Simulation summary

crystal  space group  case  theory  remark  result  measured
HgBeS₂  R3m  -  GLLB-SC  -  calculated smallest direct gap 1.917 eV  -
MoHfC₂  P3̄m1  -  PET-OMAD-S (machine-learned potential)  -  elastic constant C44 147.9 GPa; Poisson's ratio (Hill average) 0.260; longitudinal speed of sound in a polycrystal 6.584 km/s; transverse speed of sound in a polycrystal 3.751 km/s; elastic Debye temperature 549.8 K  -
ZnO  F-43m  -1% biaxial strain in the (001) plane  WC  -  volume 11.7 Å³ per atom  unstrained ZnO (P63mc): volume 11.90 Å³/atom (293 K, diffraction)
Y₃ZrB₈  P6/mmm  -  DFT-PBEsol  -  transverse speed of sound in a polycrystal 5.703 km/s; elastic Debye temperature 829.3 K  -
PtSn2  Fm-3m  on the lattice of PtAl2  DFT-PBEsol  -  density of states within about 0.2 eV of the Fermi level 0.288 states/eV per atom; mean Fermi velocity 7.438 10⁵ m/s; Drude plasma energy (mean over directions) 5.575 eV; resistivity times mean free path, ρλ (mean over directions) 15.43 10⁻¹⁶ Ω m²  -
Pt  -  -  EAM (force field)  -  longitudinal speed of sound in a polycrystal 3.776 km/s; transverse speed of sound in a polycrystal 1.444 km/s; elastic Debye temperature 194.7 K  longitudinal speed of sound 4.08 km/s (ultrasonic), transverse speed of sound 1730 m/s, or 1.73 km/s (293 K), Debye temperature 230 K (approximate value)
wurtzite CdS  -  at 2 GPa  DFT-PBE  -  volume 25.6 Å³ per atom  CdS (P63mc) at ambient pressure: volume 25.12 Å³/atom (diffraction)
ScAlN2  P-4m2  -  DFT (LDA)  -  volume 12.0 Å³ per atom  -
TaNbN2  P-6m2  -  DFT-PBEsol  without LO-TO splitting  top optical phonon 617 cm⁻¹  -
HfZrN₂  P6̄m2  -  DFT-PBE  -  lowest optical phonon at the zone centre (negative if imaginary) 146.2 cm⁻¹  -
Si₂GeSn  P4̄m2  -  DFT-r2SCAN  -  lattice constant a 4.081 Å; lattice constant c 5.801 Å; density 4.254 g/cm³; mean distance to the nearest neighbour 2.474 Å; shortest distance from Si to its first shell of neighbours 2.443 Å; longest distance from Si to its first shell of neighbours 2.567 Å  -
fluorite-type AuAl₂  -  at 7.5 GPa  RPBE  -  calculated band gap 0.00 eV  AuAl2 (Fm-3m) at ambient pressure: band gap 0 eV (a metal, no gap)
YGaN2  P-4m2  +0.75% biaxial strain in the (110) plane  LAK  -  calculated band gap 1.06 eV  -
Li₂CaGeO₄  I4̄2m  +4.5% biaxial strain in the (001) plane, other dimensions held  PBEsol+D3  -  energy relative to the unstrained cell 31.64 meV/atom; mean in-plane stress, positive in tension 9.183 GPa  -
T2-MgAl₂C₂  -  +2% uniaxial strain along [11-20], other dimensions held  PBEsol+D3(BJ)  doubtful  hole mass (harmonic mean over directions) 0.629 m_e  -
MgZnO2  P-4m2  +2% biaxial strain in the (100) plane, other dimensions held  PBE0@PBE  -  calculated band gap 4.28 eV  Mg0.5Zn0.5O (alloy): band gap 4.5 eV (film)